Formula	Symmetry	Case	measured	Theory	Remark	Result
BInN2	P-6m2	-	-	rev-vdW-DF2	doubtful	lattice constant c 6.694 Å
CaAl2PbO6	P4/mmm	-	-	DFT-PBE	-	volume 10.9 Å³ per atom
NbVW2	P2/m	P2/m order with 50% unlike pairs	-	DFT-PBEsol	-	volume 15.5 Å³ per atom
TiV2N3	I4/mmm	-	-	WC	-	density of states within about 0.2 eV of the Fermi level 0.709 states/eV per atom
Co6RuW	P-6m2	-	-	MACE-MPA-0 (machine-learned potential)	without LO-TO splitting	highest zone-center phonon 252 cm⁻¹
CdMgTe2	I-42d	-	-	DFT (LDA)	-	bulk modulus 45 GPa
AlBN2	P3m1	+1% biaxial strain in the (0001) plane	-	DFT-PBE	doubtful	electron effective mass 0.50 electron masses
paraelectric LiO3Ta	-	-1.5% uniaxial strain along [1-100]	unstrained LiO3Ta (R3c): volume 10.57 Å³/atom (293 K, diffraction)	DFT-PBEsol	-	volume 10.5 Å³ per atom
ZrSiO4	F-43m	-	ZrSiO4 (phase not stated): electronic permittivity 3.8 (from refractive index squared); ZrSiO4 (zircon, I41/amd): refractive index 1.95 (average), size of the birefringence 0.058 (normal (not metamict) type)	DFT-PBE	-	lowest optical phonon at the zone centre (negative if imaginary) 47.05 cm⁻¹; mean electronic relative permittivity 2.312; long-wavelength refractive index (mean over directions) 1.520; birefringence (extraordinary less ordinary index) 0.000
Mg6SSe3Te2	P3m1	-	-	PET-OMat-S+D3(BJ) (machine-learned potential)	-	bulk modulus 46 GPa
brownmillerite Ba2In2O5	-	-2% uniaxial strain along [100]	-	PET-OMat-S (machine-learned potential)	-	energy relative to the unstrained cell 2.132 meV/atom; uniaxial stress, positive in tension -1.781 GPa
CGeSn2	P-4m2	-1% biaxial strain in the (001) plane	-	DFT-PBE	-	mean Fermi velocity 3.842 10⁵ m/s; energy relative to the unstrained cell 1.893 meV/atom; mean in-plane stress, positive in tension -1.109 GPa
BaNb2O6Pb	P4mm	+2% biaxial strain in the (001) plane, other dimensions held	-	CHGNet 0.3.0 (machine-learned potential)	-	energy relative to the unstrained cell 9.631 meV/atom; mean in-plane stress, positive in tension 5.340 GPa
MoO6W	P21	-	-	DFT-PBEsol	doubtful	electron effective mass 0.48 electron masses
B2CoFe	Pmn21	-	-	DFT-PBEsol	-	lattice constant a 2.985 Å; lattice constant b 5.215 Å; lattice constant c 3.924 Å; density 7.415 g/cm³; mean distance to the nearest neighbour 1.952 Å
HfMo3N4	P4/mmm	-	-	MACE-MPA-0 (machine-learned potential)	-	lowest optical phonon at the zone centre (negative if imaginary) -179.9 cm⁻¹
AuNbO7Se2	Cmcm	-	-	PBE+D3(BJ)	-	electron effective mass 0.65 electron masses
ThGd	Pm-3m	-	-	PBEsol+U	not the ground state	theoretical band gap 0.00 eV
In2PSb	R3m	+1% biaxial strain in the (0001) plane	-	DFT-PBE	-	strain normal to the (0001) plane -0.545 %
hexagonal La2O3	-	-	static permittivity 30 (hexagonal)	DFT-PBEsol	-	static dielectric constant 26.2
Hg	P6/mmm	-	Hg (rhombohedral, R-3m): density 14.26 g/cm³	DFT-PBE	-	density 11.29 g/cm³; mean distance to the nearest neighbour 3.242 Å; lattice constant c 3.305 Å; mean distance from the Hg site to its first shell of neighbours 3.493 Å
CuPt-ordered Ga2PAs	R3m	-	-	PBE+D3(BJ)	-	volume 22.0 Å³ per atom
HfNb3	P4/mmm	-	-	PET-OMat-S (machine-learned potential)	without LO-TO splitting	highest zone-center phonon 185 cm⁻¹
MoSe4Ta	-	sheet, -1% uniaxial strain in its plane, at right angles to a shortest lattice vector	-	DFT (r2SCAN)	-	density of states within about 0.2 eV of the Fermi level 0.501 states/eV per atom; energy relative to the unstrained cell 1.201 meV/atom; uniaxial stress, positive in tension -1.007 N/m
IRb	Fm-3m	on the lattice of KI	-	DFT (r2SCAN)	-	mean distance to the nearest neighbour 3.547 Å; mean distance from the Rb site to its 6 nearest neighbours 3.547 Å
Br3Rb	I4/mmm	-	-	DFT-PBEsol	-	lattice constant a 4.384 Å; lattice constant c 13.27 Å; density 4.234 g/cm³; mean distance to the nearest neighbour 3.100 Å
IrNbO8Ru2	Imm2	at 10 GPa	-	r²SCAN+D3(BJ)-ATM	-	theoretical band gap 0.00 eV
C2TiVW	R3m	+2.4% biaxial strain in the (0001) plane	-	DFT (r2SCAN)	-	strain normal to the (0001) plane -1.516 %
AlRe3	R-3m	-	-	MACE-MPA-0 (machine-learned potential)	without LO-TO splitting	highest zone-center phonon 242 cm⁻¹
CoFe2Pd	R3m	on the lattice of Fe2CoNi	-	DFT-PBE	-	theoretical band gap 0.00 eV
GaZn3	Immm	+1% biaxial strain in the (001) plane	-	DFT-PBE	-	longest distance from Ga to its first shell of neighbours 2.930 Å; strain normal to the (001) plane -1.045 %
Cu2InO4Sc	P-31m	-	-	DFT-PBEsol	-	hole mass (harmonic mean over directions) 2.936 m_e; energy relative to the P-3m1 order 18.57 meV/atom